Calculated properties

According to r²SCAN, Rb4SiO4 (P-1, triclinic) ([100] axis strained uniaxially by -2%) has a lattice parameter a of 6.600 Å, a cell parameter along the b axis of 6.780 Å, a lattice parameter c of 9.375 Å, a density ρ of 4.020 g/cm³, a mean NN distance of 2.140 Å and a minimum first-shell distance around Rb of 2.677 Å. According to r2SCAN+rVV10, ordered Sn0.5Si0.5C (Pmm2, orthorhombic) has a lattice parameter a of 2.616 Å, a cell parameter along the b axis of 3.090 Å, a lattice parameter c of 7.497 Å, a density ρ of 4.681 g/cm³ and a mean NN distance of 1.840 Å. At the r²SCAN level, Ca2HfNb3Ir4 (C222, orthorhombic) (at 6 gigapascals) shows a lattice parameter a of 6.241 Å, a cell parameter along the b axis of 10.35 Å, a lattice parameter c of 6.242 Å, a density ρ of 10.76 g/cm³, a mean NN distance of 2.705 Å and a minimum first-shell distance around Hf of 2.618 Å. According to r²SCAN, LaPdCuZn (R3m, rhombohedral) (biaxial ε∥ = -0.5%, (0001) plane) has a lattice parameter a of 4.337 Å, a lattice parameter c of 14.70 Å, a density ρ of 7.787 g/cm³, a mean NN distance of 2.662 Å, a minimum first-shell distance around Pd of 2.578 Å and a longest Pd–neighbour distance in the first coordination sphere of 3.128 Å. At the GGA-PBEsol level, Ni7Si (Fm-3m, cubic) shows a lattice parameter a of 6.924 Å, a density ρ of 8.784 g/cm³, a mean NN distance of 2.448 Å, a minimum first-shell distance around Ni of 2.448 Å and a longest Ni–neighbour distance in the first coordination sphere of 2.448 Å. At the r²SCAN level, Ag4Pb (C2/m, monoclinic) shows a lattice parameter a of 10.56 Å, a cell parameter along the b axis of 3.435 Å, a lattice parameter c of 7.508 Å and an interaxial angle β in the conventional cell of 133.9 °. At the r²SCAN level, Ti2Ni4ZnAl (P-3m1) (-3.6% uniaxial strain along [1-100]) shows a lattice parameter a of 3.896 Å, a lattice parameter c of 7.638 Å, a density ρ of 6.834 g/cm³, a mean NN distance of 2.391 Å, a minimum first-shell distance around Zn of 2.349 Å and a longest Zn–neighbour distance in the first coordination sphere of 2.393 Å. According to HSE06+D3, CO2 (P42/mnm, tetragonal) (at 0.5 gigapascals) (remark: doubtful: two programs disagree under rVV10) has a lattice parameter a of 4.253 Å. According to GGA-PBEsol, Pt5Ni (P4/mmm, tetragonal) (spin polarisation off) has a lattice parameter a of 2.747 Å, a lattice parameter c of 11.33 Å, a density ρ of 20.09 g/cm³ and a mean NN distance of 2.661 Å. According to HSE, AuBiTe (C2/c) has a lattice parameter a of 12.17 Å, a cell parameter along the b axis of 4.735 Å, a lattice parameter c of 12.77 Å, a density ρ of 10.01 g/cm³, a mean NN distance of 2.759 Å and an interaxial angle β in the conventional cell of 105.8 °. In experiments on C8H16N2O8S2 (P-1), a = 5.275, b = 6.651, c = 10.44 Å (single crystal, 295 K, single-crystal X-ray diffraction, on the paper's own axes). At the r2SCAN+D3(BJ) level, C8H16N2O8S2 (P-1, triclinic) (at 2 gigapascals) (remark: doubtful: two programs disagree under rVV10) shows a lattice parameter a of 5.155 Å. At the r²SCAN level, Ti2BiSb3 (Fmm2) (+1% biaxial strain in the (001) plane) shows a lattice parameter a of 5.895 Å, a cell parameter along the b axis of 9.739 Å, a lattice parameter c of 9.468 Å, a density ρ of 8.187 g/cm³, a mean NN distance of 2.942 Å and a minimum first-shell distance around Bi of 2.934 Å. According to HSE06+D3, C6H11NSe5 (P1, triclinic) has a lattice parameter a of 6.337 Å, a cell parameter along the b axis of 6.882 Å, a lattice parameter c of 7.575 Å, a density ρ of 2.697 g/cm³, a mean NN distance of 1.266 Å and a minimum first-shell distance around H of 1.034 Å. At the GGA-PBEsol level, Hf4Mn (Ibam, orthorhombic) shows a lattice parameter a of 5.781 Å, a cell parameter along the b axis of 12.64 Å, a lattice parameter c of 5.338 Å, a density ρ of 13.10 g/cm³, a mean NN distance of 2.635 Å and a minimum first-shell distance around Hf of 2.559 Å. At the HSE level, Y2C3N6 (C2/m) shows a lattice parameter a of 14.29 Å, a cell parameter along the b axis of 3.786 Å, a lattice parameter c of 5.206 Å, a density ρ of 3.534 g/cm³, a mean NN distance of 1.421 Å and an interaxial angle β in the conventional cell of 96.02 °. According to HSE06+D3, C6H12S2 (P-1) (at 0.5 GPa) has a lattice parameter a of 4.473 Å, a cell parameter along the b axis of 9.263 Å, a lattice parameter c of 10.20 Å, a density ρ of 1.272 g/cm³, a mean NN distance of 1.170 Å and a minimum first-shell distance around S of 1.634 Å. According to r²SCAN, Ba2SrUO6 (R-3, rhombohedral) has a lattice parameter a of 6.332 Å, a lattice parameter c of 15.07 Å, a density ρ of 6.631 g/cm³ and a mean NN distance of 2.241 Å. According to HSE, LiBa4Bi3O12 (Im-3m, cubic) ([111] axis strained uniaxially by +2%) has a lattice parameter a of 8.512 Å, a density ρ of 7.409 g/cm³, a mean NN distance of 2.248 Å, a minimum first-shell distance around Ba of 2.971 Å, a longest Ba–neighbour distance in the first coordination sphere of 3.071 Å and an average strain perpendicular to the loading direction of -0.482 %. Measurements on NiFe (tetrataenite, P4/mmm) find a density of 8.28 g/cm³. At the r²SCAN level, NiFe (P42/mmc, tetragonal) (initial structure: P42/mmc) shows a lattice parameter a of 3.530 Å, a lattice parameter c of 7.181 Å, a density ρ of 8.505 g/cm³, a mean NN distance of 2.496 Å and a min. NN distance for Ni of 2.496 Å. According to r²SCAN, ZnHg4Se2Te3 (Cm) has a lattice parameter a of 23.30 Å, a cell parameter along the b axis of 4.456 Å, a lattice parameter c of 6.292 Å, a density ρ of 7.429 g/cm³, a mean NN distance of 2.671 Å and an interaxial angle β in the conventional cell of 105.5 °. According to GGA-PBEsol, La3Pt2AuIn3 (P-62m, hexagonal) has a lattice parameter a of 7.668 Å, a lattice parameter c of 4.169 Å, a density ρ of 10.55 g/cm³ and a mean NN distance of 2.948 Å. At the GGA-PBE level, Fe2V3CGe3 (P63/mcm) shows a lattice parameter a of 7.154 Å and a lattice parameter c of 4.996 Å. According to GGA-PBEsol, IrPt2Al4 (C2/m, monoclinic) has a lattice parameter a of 13.34 Å, a cell parameter along the b axis of 2.915 Å, a lattice parameter c of 6.288 Å, a density ρ of 10.62 g/cm³, a mean NN distance of 2.495 Å and an interaxial angle β in the conventional cell of 118.0 °. According to r²SCAN, In3Al2GaN5As (Cm, monoclinic) ([010] axis strained uniaxially by -0.5%) has a lattice parameter a of 13.07 Å, a cell parameter along the b axis of 3.387 Å, a lattice parameter c of 8.330 Å, a density ρ of 5.770 g/cm³, a mean NN distance of 2.037 Å and a minimum first-shell distance around Ga of 2.034 Å.